DFT results

We ran DFT (r2SCAN) on O substituting for N (site 2 of 4) in GaAl3N4 (Pm) (1 in 16) and found that its net spin magnetisation per cell is 1 μ_B and its maximum local spin moment is 0.128 μ_B.
We ran SevenNet-l3i5 (machine-learned potential) on copper aluminum ditelluride (No. 166) and found that its formation energy per atom is -0.15 eV atom⁻¹.
We ran DFT (PBE) on HfTi3AlN3 (No. 164) and found that its theoretical energy gap between occupied and unoccupied states is 0.000 eV.
When an As atom occupying a S lattice site in gallium(II) sulfide (No. 166) (+2.4% biaxial strain in the (0001) plane, 1/32 doping) is calculated with PBE+D3(BJ), the substitutional energy is 1.69 eV.
In experiments on ZnTe (F-43m), the electron affinity is 3.5 eV (approximate value). We ran HSE06@PBE on the wurtzite zinc telluride (10-10) surface (No. 186) (3.7 Å thick) and found that its EA is 2.78 eV.
We ran DFT (PBE) on the FeB-type YNi (001) surface (13.5 Å thick) and found that its work function φ is 3.09 eV.
Measurements on Al0.5In0.5N (alloy, wurtzite, P63mc) find an optical gap of 2.56 eV (film, sputtered on sapphire, degenerate n-type 10^20-10^21 cm-3, Burstein-Moss shifted). When a neutral O interstitial in InAlN2 (R-3m) (under -0.5% of biaxial strain in the (0001) plane (on the ordered crystal's own axes), 28-atom cell) is calculated with HSE06@PBE, the theoretical largest eigenvalue gap in the neighborhood of the Fermi level is 2.975 eV and the theoretical energy gap between occupied and unoccupied states is 2.975 eV.
In experiments on ScS (Fm-3m), the volume is 17.23 Å³/atom (diffraction). We ran MACE-MPA-0 (machine-learned potential) on ScS (Immm) and found that its mean atomic volume is 17.6 Å³ per atom.
We ran DFT (r2SCAN) on a Cd atom occupying an Al lattice site in Cr2AlB2 MAB phase (at a (100) biaxial strain of +1% (ordered structure's axes), site fraction 1/5) and found that its density of states N(E) averaged over approximately EF ± 0.4 eV is 0.587 states/eV per atom.
When HfTaSi2 (No. 166) is calculated with DFT (PBE), the density of states N(E) averaged over approximately EF ± 0.2 eV is 0.519 states/eV per atom and the mean carrier speed at the Fermi energy is 4.874 10⁵ m/s.
When a neutral Ga-site vacancy in zincblende gallium nitride (supercell size: 32 atoms) is calculated with DFT (r2SCAN), the mean outward NN displacement Δr around the defect is 0.186 Å and the maximum atomic displacement in the host lattice is 0.186 Å.
When Hf2Al3 (No. 43) is calculated with DFT (PBEsol), the formation energy per atom is -0.43 eV atom⁻¹.
We ran DFT (PBEsol) on the TaWN2 (11-20) surface (No. 156) (4.5 Å thick) and found that its density of states N(E) averaged over approximately EF ± 0.2 eV is 0.375 states/eV per atom.
When the ordered W0.8Mo0.2 (010) surface (No. 69) (4.5 Å thick) is calculated with DFT (PBE), the mean nearest-neighbour distance is 2.598 Å, the distance between the top and bottom atomic planes of the slab is 2.117 Å and the minimum nearest-neighbour distance is 2.534 Å.
When a neutral S-site vacancy in ordered HfS0.5Se0.5Te (No. 156) (supercell size: 24 atoms) is calculated with rev-vdW-DF2, the density of states N(E) averaged over approximately EF ± 0.4 eV is 0.368 states/eV per atom.
We ran DFT (r2SCAN) on neutral Ir on the Pt site in Ir2PtNiSi4 (No. 6) (supercell size: 32 atoms) and found that its density of states N(E) averaged over approximately EF ± 0.4 eV is 0.209 states/eV per atom.